In experiments on Gd2SiO5 (P21/c), the band gap is 5.95 eV. When GSO (gadolinium orthosilicate) is calculated with HSE06, the computed band gap E_g is 6.5 eV.